Simulation summary

r²SCAN+U run on Cu₃NiO₆ (R3̄, No. 148) finished: formation energy = -0.66 eV/atom
r²SCAN+rVV10 run on ScBi3As4 (R-3m) finished: magnetic moment = 0.00 μB/atom
r²SCAN+rVV10 run on Ta₂Se₅ (P2₁/m, No. 11) finished: volume = 22.3 Å³/atom
r2SCAN meta-GGA run on MoCrAl₄ (Pmmm, No. 47) finished: largest atomic moment = 3.05 μB, magnetisation = 0.00 T, size of the spin polarisation at Fermi level = 0.00 %
r²SCAN+rVV10 run on MoGe₃P₅ (P3̄m1, No. 164) finished: computed least direct gap = 0.75 eV
r²SCAN+U run on FeO(OH) (R3m, No. 160) finished: density = 3.93 g/cm³, energy above competing phases = 50 meV/atom [expt.: FeO(OH) (goethite, Pnma): density 4.37 g/cm³ (from specific gravity)]
r²SCAN+rVV10 run on HgGaBiSe (P6₃mc, No. 186) finished: density = 7.65 g/cm³, energy above competing phases = 181 meV/atom, cohesive energy = 2.41 eV/atom, states at Fermi level = 0.02 per eV per atom
r²SCAN+rVV10 run on Cu₂MgGeSe₄ (Pc, No. 7) finished: formation energy = -0.56 eV/atom
r²SCAN+U run on Y₂CuFeO₅ (P31m, No. 157) finished: shear modulus = 45 GPa, Young's modulus = 122 GPa
r2SCAN meta-GGA run on BaMnSbSe₄ (P2₁/c, No. 14) finished: formation energy = -1.09 eV/atom
HSE06 hybrid DFT run on MgSc2S4 (Cmcm) finished: computed least direct gap = 2.23 eV [expt.: MgSc2S4 (Fd-3m): band gap 3.0 eV (powder, 300 K, optical)]
r2SCAN meta-GGA run on K₃SrF₅ (P2₁/m, No. 11) finished: density = 3.00 g/cm³, energy above competing phases = 27 meV/atom, cohesive energy = 4.31 eV/atom